First-principles data

compound & symmetry & system & experimental value & functional & result \\
\hline
SiGe2S6 & Fdd2 & - & - & GW (G0W0@PBEsol) & theoretical direct band gap 3.937 eV \\
ordered Sc0.25Al0.75N & P3m1 & -2% equibiaxial strain in (0001) & - & HSE06 & theoretical direct band gap 4.137 eV \\
Rb2CaCl2Br2 & I4/mmm & - & - & HSE06 & theoretical direct band gap 5.691 eV \\
Sr2TaNO3 & Cmcm & -3.6% equibiaxial strain in (010) & - & HSE06 & theoretical direct band gap 1.741 eV \\
half-Heusler ZrRhBi & - & - & - & SCAN & theoretical direct band gap 1.478 eV \\
H4SnP2F2 & C2/m & - & - & LDA & theoretical direct band gap 1.205 eV \\
hexagonal dilithium peroxide & - & (10-10)-plane biaxial strain: +1.6%, cell clamped out of plane & unstrained LiO (P63/mmc): optical gap 3.0 eV (powder, 295 K, UV/Vis diffuse reflectance) & LAK & theoretical direct band gap 2.905 eV \\
Ba4SbTe2Cl & I4/mmm & - & - & DD-r2SCANH & theoretical direct band gap 1.692 eV \\
Sn2Pt2S7Te & Cm & [001]–[010] shear strain: +5.4% & - & HSE06 & theoretical direct band gap 1.403 eV; strain energy per atom 4.913 meV per atom; shear component of the stress tensor 1.256 GPa \\
Na2GeN2 & I4/mmm & +1.5% equibiaxial strain in (100) & - & PBEsol+SOC & theoretical direct band gap 0.547 eV \\
In5Al3P4Sb4 & R3m & - & - & HSE06 & theoretical direct band gap 0.174 eV \\
LiAgCl2 & I-42d & - & - & PBEsol & theoretical direct band gap 2.482 eV \\
zinc hexafluorostannate & R-3 & +3% equibiaxial strain in (0001) & - & vdW-DF-cx & theoretical direct band gap 3.865 eV \\
CsBeP & P63/mmc & - & - & r²SCAN & theoretical direct band gap 1.055 eV \\
KIrSe2 & R3m & - & - & LDA & theoretical direct band gap 0.887 eV \\
HfZrPtSe6 & P3m1 & - & - & HSE06 & theoretical direct band gap 1.423 eV \\
LaThN2I & P21/m & at 1 GPa & - & r²SCAN & theoretical direct band gap 2.667 eV \\
BaRhO6I & P312 & - & - & mTASK & theoretical direct band gap 2.576 eV \\
BeTe & P42/mnm & -1% uniaxial strain along [110] & unstrained BeTe (F-43m): smallest direct gap 4.2 eV & PBEsol & theoretical direct band gap 2.036 eV \\
lithium silicofluoride & P-31m & lattice parameters set to Li2TiF6 values & - & M05-2X & theoretical direct band gap 14.70 eV \\
KHg2InSe4 & I222 & - & - & RS-DDH & theoretical direct band gap 2.598 eV \\
MgZn4Se2Te3 & R3m & ε_[1-100] = -2%, uniaxial & - & r²SCAN & theoretical direct band gap 1.069 eV \\
ordered Mg0.25Zn0.75S & P3m1 & lattice parameters set to MgCd3S4 values & Mg0.25Zn0.75S (alloy, P63mc): band gap 3.95 eV (film, 300 K, optical transmission) & HSE06 & theoretical direct band gap 2.639 eV \\
AgAuI2 & P63/mmc & on the lattice of KAuI2 & - & HSE06 & theoretical direct band gap 2.503 eV \\
AgZn2AlTe4 & I-42m & at 1.5 gigapascals & - & r²SCAN & theoretical direct band gap 1.703 eV \\
CuAuCdSiTe4 & I-4 & - & - & HSE06 & theoretical direct band gap 0.894 eV \\
ordered AlP0.625Sb0.375 & Pm & - & - & HSE06 & theoretical direct band gap 1.064 eV \\
hexagonal diamond elemental silicon & - & - & Si (phase not stated): smallest direct gap 3.4 eV (4.2 K, at Γ point) & rMS-RPBEl & theoretical direct band gap 1.446 eV \\
Cu2ZnSiS2Te2 & C2 & - & - & B3LYP & theoretical direct band gap 1.887 eV \\
strontium hafnium oxide & R3c & lattice parameters set to CaHfO3 values & SrHfO3 (Pnma): band gap 6.1 eV (film, spectroscopic ellipsometry) & LDA & theoretical direct band gap 4.209 eV \\
TiGeO4 & P21/c & - & - & HSE06 & theoretical direct band gap 3.206 eV \\
InAl2B2N5 & Imm2 & ε_[001] = +3%, uniaxial & - & SOGGA11 & theoretical direct band gap 2.176 eV \\